Calculated properties

| Formula | Space group | System | Method | Remark | Result | observed |
|---|---|---|---|---|---|---|
| CdPt7 | Fm-3m | - | DFT (PBEsol) | - | shear modulus (Hill average) 71.28 GPa; Young's modulus (Hill average) 195.9 GPa; elastic constant C11 328.9 GPa; elastic constant C12 224.9 GPa; elastic constant C44 88.08 GPa | - |
| TiSiO4 | Cmmm | on the lattice of GeSiO4 | DFT (PBEsol) | - | shear modulus (Hill average) 121.7 GPa; Young's modulus (Hill average) 325.6 GPa; Poisson's ratio (Hill average) 0.337; longitudinal speed of sound in a polycrystal 10.51 km/s; transverse speed of sound in a polycrystal 5.206 km/s | - |
| RuLaBa$_{2}$O$_{6}$ | R$\bar{3}$ | - | MACE-MPA-0 (machine-learned potential) | not the ground state | shear modulus (Hill average) 29.13 GPa; Young's modulus (Hill average) 80.92 GPa; elastic constant C11 170.6 GPa; elastic constant C12 112.4 GPa; elastic constant C13 92.35 GPa; elastic constant C33 162.8 GPa | - |
| Ag$_{2}$Rb$_{2}$SiGeO$_{6}$ | C2 | - | MACE-MPA-0+D3(BJ) (machine-learned potential) | - | shear modulus (Hill average) 18.48 GPa; Young's modulus (Hill average) 46.02 GPa | - |
| wurtzite indium(III) nitride | - | - | GFN1-xTB (tight binding) | - | shear modulus (Hill average) 28.57 GPa; Young's modulus (Hill average) 76.25 GPa; elastic constant C11 118.8 GPa; elastic constant C12 56.96 GPa; elastic constant C13 52.34 GPa; elastic constant C33 131.0 GPa | C12 = 104 GPa (wurtzite, 300 K); InN (P63mc): C11 = 225 GPa (film, grazing-incidence inelastic x-ray scattering), C13 = 108 GPa (film, grazing-incidence inelastic x-ray scattering), C33 = 265 GPa (film, grazing-incidence inelastic x-ray scattering) |
| NbZrC$_{2}$ | Pmmn | - | MACE-MPA-0 (machine-learned potential) | - | shear modulus (Hill average) 178.8 GPa; Young's modulus (Hill average) 446.8 GPa; Poisson's ratio (Hill average) 0.249; longitudinal speed of sound in a polycrystal 8.707 km/s; transverse speed of sound in a polycrystal 5.033 km/s; elastic Debye temperature 721.8 K | Zr0.5Nb0.5C (alloy, Fm-3m): Young's modulus = 451 GPa (before irradiation) |
| Ni$_{2}$TiCoGe$_{4}$ | Pm | - | PET-OMat-S (machine-learned potential) | - | shear modulus (Hill average) 30.77 GPa; Young's modulus (Hill average) 84.85 GPa | - |
| HfWZn6 | P4/mmm | - | PET-OMat-S (machine-learned potential) | - | shear modulus (Hill average) 63.41 GPa; Young's modulus (Hill average) 163.8 GPa; elastic constant C11 184.0 GPa; elastic constant C12 106.8 GPa; elastic constant C13 102.3 GPa; elastic constant C33 188.1 GPa | - |